Calculated properties

We ran r2SCAN on MgCd4HgS6 (Cm) and found that its E$_{form}$ is -0.84 eV/atom. When $\mathrm{La_{Y}}$ in Y$_2$NP (R-3m, rhombohedral) (1-in-14 replacement) is calculated with PBEsol, the energy of substitution is 0.75 eV. When beta-SbO$_2$ (001) (C2/c, monoclinic) (d$_{slab}$ = 9.1 Å) is calculated with PBEsol, the γ$_{surf}$ is 1.29 J/m2. When MoTe$_4$Br (P-1, triclinic) is calculated with r2SCAN+rVV10, the cell length a is 6.848 Å, the unit cell dimension b is 7.890 Å, the c is 7.955 Å, the density is 6.218 g/cm^3, the mean distance to the closest neighbouring atom is 2.758 Å and the average interlayer spacing is 6.597 Å. When YOCl (P4/nmm, tetragonal) is calculated with MACE-MPA-0 (machine-learned potential), the mean atomic volume is 16.9 Å3/atom. As measured, it has a volume of 16.75 Å³/atom (diffraction). When a neutral C vacancy (site 2 of 2) in Ti4C3N (R-3m) (32-atom cell, from the pure elements) is calculated with PET-OMat-S (machine-learned potential), the E$_f$ is 0.96 eV. When AuCuSn2 (P-3m1) is calculated with PBE, the lowest zone-center optical phonon frequency (negative if imaginary) is 75.91 cm^-1. We ran PBE+D3(BJ) on a 2D form of BiSbSe$_2$Te (R3m, rhombohedral) (2-layer-thick film) and found that its mean distance to the closest neighbouring atom is 2.903 Å, its distance between the outermost atomic planes is 16.87 Å and its average interlayer spacing is 9.646 Å. When a neutral Y interstitial in NaLiY2Se4 (C2/m) (32-atom cell) is calculated with PBEsol, the largest host-atom relaxation distance is 3.618 Å. We ran PBE on AgSrSeF (100) (P4/nmm, tetragonal) (d$_{slab}$ = 4.2 Å) and found that its electron affinity is 3.38 eV. We ran r2SCAN+D3(BJ) on $\mathrm{Sc_{Y}}$ in YCI (C2/m, monoclinic) (Sc doping level: 12.5%) and found that its N(E) within ~0.4 eV of E$_F$ is 0.257 states/eV per atom. We ran PBEsol on PdRh (110) (P4/mmm, tetragonal) (d$_{slab}$ = 11.5 Å) and found that its γ$_{surf}$ is 2.31 J/m2. When SnCs$_2$I$_6$ (111) (Fm-3m, cubic) (d$_{slab}$ = 20.0 Å) is calculated with PBEsol, the γ$_{surf}$ is 0.06 J/m2. When $\mathrm{Si_{Ga}}$ (next to 6 Gd and 3 Mg) in GaGdMg (P-62m, hexagonal) (Si doping level: 16.7%) is calculated with r2SCAN (remark: doubtful), the N(E) within ~0.4 eV of E$_F$ is 0.343 states/eV per atom and the spin polarisation near the Fermi level is 45.68 %. We ran HSE06 on $\mathrm{Sb_{Se}}$ (next to 3 Al) in AlInSeTe (P3m1, trigonal) (Sb doping level: 12.5%) and found that its calculated widest band gap in the vicinity of the Fermi level is 1.091 eV and its calculated energy gap between occupied and unoccupied states is 0.000 eV. When TiMo2WGe8 (Pm) is calculated with r2SCAN, the N(E) within ~0.4 eV of E$_F$ is 0.326 states/eV per atom. When Ga$_4$Al$_4$SrBa (C2/m, monoclinic) is calculated with PBE, the N(E) within ~0.4 eV of E$_F$ is 0.311 states/eV per atom. We ran PBEsol on wurtzite GaAs (10-10) (d$_{slab}$ = 13.9 Å) and found that its VBM depth below vacuum is 4.90 eV. In the lab, GaAs (F-43m) shows an ionisation energy of 5.4 eV. When In2CS (R3m) is calculated with MACE-MPA-0 (machine-learned potential), the bulk modulus is 26 GPa. When ordered InSb$_{0.5}$As$_{0.5}$ (010) (Cm, monoclinic) (d$_{slab}$ = 13.4 Å) is calculated with PBEsol, the calculated band gap E$_g$ is 0.52 eV. When InSb0.5As0.5 (alloy, zinc blende, F-43m) is measured, the band gap is 0.11 eV (film, 5 K, magneto-infrared transmission). When the (100) surface of GeSiO4 (Cmmm) (6.1 Å film) is calculated with HSE06@PBE, the calculated band gap E$_g$ is 5.18 eV. We ran LDA on ordered AlP$_{0.5}$As$_{0.5}$ (11-20) (P3m1, trigonal) (d$_{slab}$ = 5.9 Å) and found that its electron affinity is 4.60 eV. When Sn$_2$CSi (P3m1, trigonal) is calculated with PBE, the N(E) within ~0.2 eV of E$_F$ is 0.160 states/eV per atom and the Fermi-surface average of v$_F$ is 3.461 10⁵ m/s. We ran PBEsol on Cu$_3$Ni (110) (Pmmm, orthorhombic) (d$_{slab}$ = 6.1 Å) and found that its mean distance to the closest neighbouring atom is 2.467 Å, its height difference between the highest and lowest nuclei in the film is 4.134 Å and its smallest interatomic separation is 2.424 Å. When the (11-20) surface of Ca2P (R-3m) (18.7 Å film) is calculated with PBE, the mean distance to the closest neighbouring atom is 2.797 Å, the height difference between the highest and lowest nuclei in the film is 16.94 Å and the smallest interatomic separation is 2.694 Å. We ran rev-vdW-DF2 on InBP$_2$ (11-20) (R3m, rhombohedral) (d$_{slab}$ = 5.5 Å) and found that its VBM depth below vacuum is 4.40 eV. When zircon-type ScPO4 (I41/amd) is calculated with PBE, the calculated band gap E$_g$ is 4.55 eV. When it is measured, the optical gap is 7.5 eV (powder, exciton peak in VUV luminescence excitation spectrum). When CuCo (001) (Pmmn, orthorhombic) (d$_{slab}$ = 5.0 Å) is calculated with PBEsol, the E$_{vac}$ − E$_F$ is 4.44 eV. We ran PET-OMAD-S (machine-learned potential) on MgTe (10-10) (P6$_4$22, hexagonal) (d$_{slab}$ = 10.3 Å) and found that its γ$_{surf}$ is 0.38 J/m2. When NbTaLu$_2$O$_8$ (P2, monoclinic) is calculated with MACE-MPA-0 (machine-learned potential), the mean atomic volume is 12.7 Å3/atom. When NiTiS$_2$ (010) (Imm2, orthorhombic) (d$_{slab}$ = 11.2 Å) is calculated with LDA (remark: doubtful: it includes the strain energy of another functional's geometry), the γ$_{surf}$ is 1.32 J/m2. When LiBO$_2$ (010) (P2$_1$/c, monoclinic) (d$_{slab}$ = 4.4 Å) is calculated with PET-OMat-S (machine-learned potential), the γ$_{surf}$ is 0.89 J/m2.